DFT results

RbSb2F11 in No. 2 / DFT-r2SCAN / crystal density: 4.15 g/cm3 / energy above the lowest-energy combination of other phases: -4 meV atom⁻¹ / cohesive energy E_c: 3.73 eV/atom
NaSbF6 in No. 148 / r2SCAN+rVV10 / crystal density: 3.83 g/cm3 / energy above the lowest-energy combination of other phases: -185 meV atom⁻¹ / cohesive energy E_c: 3.91 eV/atom
CaY2Sn2 in No. 127, wavelength: 300, thickness: 10 / DFT-PBE / minimum plasma frequency over polarization directions: 1.79 eV / R at 300 nm: 44 % / −Re(ε)/Im(ε) at a wavelength of 300 nm: 0.12 / color coordinate L*: 76 / CIELAB a*: 1 / b*: 2
AuGe in No. 194 / DFT-r2SCAN / average volume per atom: 19.6 A^3/atom
Na2CdSiSe4 in No. 121 / r2SCAN+rVV10, fully quasi-harmonic / orientationally averaged coefficient of linear thermal expansion α_L at room temperature from fully quasiharmonic r²SCAN calculations: 33.9 10⁻⁶/K
Sr2Cl in No. 164 / DFT-r2SCAN / magnetic moment: 0.32 Bohr magnetons per atom
Na3F5 in No. 164 / DFT-r2SCAN / crystal density: 2.58 g/cm3 / energy above the lowest-energy combination of other phases: 35 meV atom⁻¹ / cohesive energy E_c: 3.14 eV/atom
BaGaSn in No. 194 / DFT-PBEsol / magnetic moment: 0.00 Bohr magnetons per atom
Ti4NbC4N in No. 12 / DFT-r2SCAN / crystal density: 5.62 g/cm3 / energy above the lowest-energy combination of other phases: 4 meV atom⁻¹ / cohesive energy E_c: 7.18 eV/atom / total DOS at the Fermi energy: 0.28 per eV per atom
GaAlN2 in No. 26 / DFT-HSE06 / formation energy per atom: -1.03 eV/atom
C14 Laves phase ScRe2 / DFT-r2SCAN / bandwidth of hyperbolic dispersion: 0.00 eV / color coordinate L*: 83 / minimum plasma frequency over polarization directions: 3.99 eV
Li2ZnSe2 in No. 156 / DFT-r2SCAN / dielectric factor 1/ε_∞ − 1/ε_0 in the Fröhlich cooling rate: 0.1059
Lu2O2ICl in No. 99 / DFT-r2SCAN (remark: or more) / effective hole mass m_h* along the direction of largest mass: 50 m_e
NaMgPb in No. 189 / DFT-PBE / formation energy per atom: -0.14 eV/atom
Li15Mg6Cu15Sb4 in No. 164, wavelength: 555, thickness: 10 / DFT-PBEsol / minimum plasma frequency over polarization directions: 0.42 eV / intermediate principal plasma energy normalized to the largest: 1
B2 LuMg in Pm-3m / PBEsol with the coupling to phonons / Sommerfeld constant γ: 7.71 mJ/(mol K²)
LuIrH3 in Pm-3m / DFT-PBE / average volume per atom: 9.7 A^3/atom
BeGa2O4 in No. 122 / DFT-r2SCAN / crystal density: 5.02 g/cm3 / energy above the lowest-energy combination of other phases: 43 meV atom⁻¹ / cohesive energy E_c: 5.28 eV/atom
CsInTe2 in No. 140 / r2SCAN+rVV10 / lowest zone-center optical phonon frequency: 44 cm-1 / highest Γ-point phonon frequency including LO–TO splitting: 186 cm-1
PmInTe2 in No. 166 / DFT-r2SCAN / average volume per atom: 35.4 A^3/atom
alpha-ZnP2O6 in No. 15, temperature: 300 / Boltzmann equation in r2SCAN / directionally averaged lattice thermal conductivity κ_L at room temperature from the r2SCAN phonon BTE: 4.10 W m⁻¹ K⁻¹ / r2SCAN phonon thermal conductivity κ_ph in the direction of poorest heat conduction at room temperature: 2.44 W m⁻¹ K⁻¹ / maximum-to-minimum directional phonon thermal conductivity ratio at room temperature from the r²SCAN functional: 3.0 / average frequency-normalised phonon broadening at room temperature at the r2SCAN level: 2.3 % / off-diagonal fraction κ_OD/κ_L at room temperature (BTE, r2SCAN): 10 %
(ClO2)SbF6 in No. 35 / r2SCAN+rVV10 / magnetic moment: 0.00 Bohr magnetons per atom
BaBeGeO4 in No. 143 / DFT-r2SCAN / magnetic moment: 0.00 Bohr magnetons per atom
Lu2RuZn in No. 123 / DFT-r2SCAN / average volume per atom: 19.4 A^3/atom
MgIn2SnP4 in No. 82 / G0W0 from r2SCAN (with r2SCAN's spin-orbit coupling added) / computed G0W0+SOC direct band gap: 1.70 eV / computed G0W0+SOC direct–fundamental gap difference: 0.00 eV
Zr2Co in No. 140 / DFT-PBEsol / computed band-gap energy: 0.00 eV; vs measured: band gap = 0 eV (a metal, no gap)
Hg3ZrTe2Br6 in No. 166 / r2SCAN+rVV10 with independent particles and HSE06's gap, at 589 nm / birefringence Δn at 589 nm for a photon energy below the direct gap: 0.014 / sub-direct-gap refractive index n(589 nm): 2.49
Y2BiTh2O6 in No. 139 / r2SCAN, from the optical spectrum / intraband plasma energy ħω_p: 3.38 eV
NaScS2 in No. 194 / DFT-r2SCAN / crystal density: 2.70 g/cm3 / energy above the lowest-energy combination of other phases: 20 meV atom⁻¹ / cohesive energy E_c: 4.75 eV/atom
CsTaO3 in R3m / r2SCAN+rVV10 / crystal density: 8.32 g/cm3 / cohesive energy E_c: 6.26 eV/atom
Na5As2H in No. 109 / r2SCAN with independent particles and r2SCAN's gap, at long wavelengths / independent-particle birefringence Δn in the long-wavelength limit: 0.216 / static refractive index in the independent-particle approximation: 2.56
CsTl7 in No. 166 / r2SCAN, from the Fermi surface / mean plasma frequency: 3.35 eV